{"compound": "Zn2Ca2S3Se", "space_group": "P3m1, trigonal", "system": "(11-20) surface plane, 8.3 Å thick layer", "method": "r²SCAN", "ionization potential [eV]": 5.40}
{"compound": "Zn5S4Te", "space_group": "I-4m2, tetragonal", "system": "(100) surface plane, 5.9 Å thick layer", "method": "GGA-PBE", "ionization potential [eV]": 5.00}
{"compound": "monoclinic AlNbO4", "space_group": "C2/m", "system": "(100) surface, 11.7 Å film", "method": "GGA-PBE", "ionization potential [eV]": 7.63}
{"compound": "alpha-PbO2-type TiO2", "system": "(001) surface plane, 4.9 Å thick layer", "method": "PBE+U", "ionization potential [eV]": 6.65, "observed": "TiO2 (P42/mnm): ionisation energy 7.36 eV (single crystal, (001) face, photoelectron spectroscopy)"}
{"compound": "SrPbF4", "space_group": "R-3m", "system": "(11-20) surface, 6.3 Å film", "method": "HSE06@PBE", "ionization potential [eV]": 7.11}
{"compound": "chalcopyrite GaAgSe2", "space_group": "I-42d, tetragonal", "system": "(110) surface plane, 8.4 Å thick layer", "method": "vdW-DF2", "ionization potential [eV]": 5.90}
{"compound": "Ga2CO", "space_group": "P3m1, trigonal", "system": "(11-20) surface plane, 5.0 Å thick layer", "method": "r²SCAN", "ionization potential [eV]": 5.13}
{"compound": "Sc4Se3Te3", "system": "sheet", "method": "HSE", "ionization potential [eV]": 5.97}